{"compound": "Na3PO4", "space_group": "I-42m", "method": "PET-OMat-S (machine-learned potential)", "cell volume per atom [Å^3/atom]": 14.0}
{"compound": "PdPtGe2", "space_group": "P4mm", "system": "initial symmetry Pmm2", "method": "PBE", "density of states at the Fermi energy [states/eV per atom]": 0.161, "Fermi velocity averaged over the Fermi surface [10⁵ m/s]": 9.495, "relative energy vs. the P4mm polymorph [meV/atom]": 0.00}
{"compound": "Li3LaPAs", "space_group": "P3m1", "method": "AM05", "cell volume per atom [Å^3/atom]": 18.3}
{"compound": "Co4GeSi", "space_group": "P-6m2", "method": "optB86b-vdW", "DOS within ~0.2 eV of EF [states/eV per atom]": 1.018}
{"compound": "Cs6NiCdO2", "space_group": "P-6m2", "system": "-1.5% (10-10) biaxial strain", "method": "r²SCAN", "net magnetic moment μ [μB/atom]": 0.00}
{"compound": "Fe2Pt", "space_group": "P-3m1", "method": "PBEsol", "DOS within ~0.2 eV of EF [states/eV per atom]": 1.112, "Fermi velocity averaged over the Fermi surface [10⁵ m/s]": 2.790, "spin polarization near the Fermi level [%]": -68.70, "largest atomic spin magnetic moment [μ_B]": 2.737}
{"compound": "HfZr2Ti3N6", "space_group": "C2/m", "system": "-1.5% (001) biaxial strain", "method": "BLYP", "DOS within ~0.4 eV of EF [states/eV per atom]": 0.429}
{"compound": "LuAuGe", "space_group": "P63mc", "method": "PBEsol+D3(BJ)", "cell volume per atom [Å^3/atom]": 18.8, "lab value": "volume = 19.68 Å³/atom (diffraction)"}
{"compound": "MoSTe", "system": "sheet", "method": "PBEsol", "calculated minimum vertical band gap [eV]": 1.530}
{"compound": "RbBaCrO3", "space_group": "Cmce", "method": "PBE+U", "largest atomic spin magnetic moment [μ_B]": 2.980}
{"compound": "Sc2HfNbAg4", "space_group": "Pmm2", "method": "PBEsol", "DOS within ~0.2 eV of EF [states/eV per atom]": 0.977}
{"compound": "α-Zr", "space_group": "P6_3/mmc", "method": "EAM (force field)", "remark": "without LO-TO splitting", "ω_max(Γ) [1/cm]": 169}
{"compound": "Mg5ZnSe6", "space_group": "R3", "method": "LDA", "remark": "doubtful", "lowest optical phonon frequency at Γ (imaginary shown as negative) [1/cm]": 48.42}
{"compound": "rocksalt HgS", "system": "at p = 4 GPa", "method": "PBEsol+D3(BJ)+SOC", "calculated bandgap [eV]": 0.00, "lab value": "HgS (α, P3121) at ambient pressure: band gap = 2.03 eV (direct)"}
{"compound": "Al4Sb3As", "space_group": "Amm2", "system": "+1.6% biaxial strain in (001), no Poisson relaxation", "method": "PBE", "remark": "without LO-TO splitting", "ω_max(Γ) [1/cm]": 328}
{"compound": "AlSb", "space_group": "F-43m", "method": "HSE06@PBE", "calculated minimum vertical band gap [eV]": 1.935, "lab value": "smallest direct gap = 2.3 eV (zincblende, 295 K, critical point E0, electroreflectance)"}
{"compound": "GeP", "system": "2D form, in-plane εxx = εyy = +1.2%", "method": "GLLB-SC", "remark": "doubtful", "harmonic mean of the directional hole effective masses [m_0]": 0.393}
{"compound": "YSc2InN4", "space_group": "P2/m", "method": "GW (G₀W₀@PBE)", "calculated minimum vertical band gap [eV]": 1.528}
{"compound": "ZrPtGe", "space_group": "F-43m", "method": "PET-MAD-S 1.6 (machine-learned potential)", "cell volume per atom [Å^3/atom]": 19.6, "lab value": "ZrPtGe (Pnma): volume = 16.91 Å³/atom (295 K, diffraction)"}
{"compound": "SrSc2SnO6", "space_group": "R32", "method": "MACE-MPA-0 (machine-learned potential)", "cell volume per atom [Å^3/atom]": 13.4}
{"compound": "HgZn2S2Se", "space_group": "P3m1", "method": "PBEsol", "electron effective mass m* [m_0]": 0.07}
{"compound": "CrTi2VC4", "space_group": "C2/m", "system": "-0.8% (100) biaxial strain", "method": "r²SCAN", "DOS within ~0.2 eV of EF [states/eV per atom]": 0.440, "total energy per atom referenced to zero strain [meV/atom]": 2.369, "average in-plane stress (σxx + σyy)/2 (tensile > 0) [GPa]": -5.186}
{"compound": "Ag2HN", "space_group": "R3m", "method": "PET-MAD-S 1.6 (machine-learned potential)", "lowest optical phonon frequency at Γ (imaginary shown as negative) [1/cm]": -319.7}
{"compound": "rocksalt CsBr", "space_group": "Fm-3m", "method": "PBEsol", "cell volume per atom [Å^3/atom]": 46.7}